First-principles data

At the DFT (PBE) level, Ge₅SiN₈ (Pm, no. 6) (uniaxial strain ε = +1% along [001]) shows a largest Ge–ligand distance in the first coordination shell of 1.894 Å and a mean transverse strain ε_trans of -0.292 %.
At the rigid-ion Morse (force field) level, Mg₃ZnO₄ (Cmmm, no. 65) shows a ΔE relative to P4/mmm of -0.55 meV/atom.
At the MACE-MPA-0 (machine-learned potential) level, Ce2YLuO6 (Pm) shows a G_Hill of 25.73 GPa, a polycrystalline Young's modulus (Hill) of 72.04 GPa, a Poisson's ratio (Voigt–Reuss–Hill average) of 0.400, a longitudinal wave speed cL in a polycrystal of 4.576 km s⁻¹, a vt (polycrystal) of 1.868 km s⁻¹ and an elastic-constant Debye temperature TD of 258.7 K.
At the DFT (PBE) level, CrHI (P6₃/mmc, no. 194) (keeping the VHI lattice) shows a mean NN distance of 2.115 Å and a mean distance between the chromium site and the 2 closest atoms of 1.787 Å.
At the LAK level, LaMnSi₂ (Cmcm, no. 63) ((100) plane strained biaxially by +3.6%) shows a magnetic moment of 0.83 μ_B/atom. As measured, LaMnSi2 (Cmcm) has a net moment of 0.45 μB/atom (extrapolated to infinite field, at 4.2 K, by magnetic measurements, on a polycrystal).
At the r2SCAN meta-GGA level, a two-dimensional structure of MnFeBr₄ (uniaxial ΔL/L0 = +2% along the in-plane direction orthogonal to a shortest lattice vector) shows a VBM depth below vacuum of 5.49 eV.
At the GLLB-SC level, Sn2ZrS6 (P-3m1) (remark: doubtful) shows a hole eff. mass (directional harmonic avg.) of 0.890 m_0.
At the MS2 level, Sn₂Sb₂Te₅ (P-1, no. 2) (P-1 ordered phase, 39% dissimilar pairs) (remark: doubtful: it includes the strain energy of another functional's geometry) shows a ΔE vs. Cm order of 5.598 meV/atom.
According to DFT (PBEsol), Ta3NbN4O4 (Cm) (-3% biaxial strain in the (100) plane, other dimensions held) has a hole eff. mass (directional harmonic avg.) of 0.970 m_0.
At the DFT-LDA level, Ru3Co (Imm2) (-3% uniaxial strain along [010]) shows a calculated band-gap energy of 0.00 eV.
According to WC+SOC, InSn (P3m1, no. 156) has a calculated band-gap energy of 0.00 eV. As measured, InSn (phase not stated) has a band gap of 0 eV (a metal, no gap).
According to DFT (PBE), wurtzite CuCl (P63mc) (-3% uniaxial strain along [11-20]) has a volume of 19.8 A^3/atom. Experiment gives unstrained CuCl (P63mc) a volume of 21.25 Å³/atom (diffraction).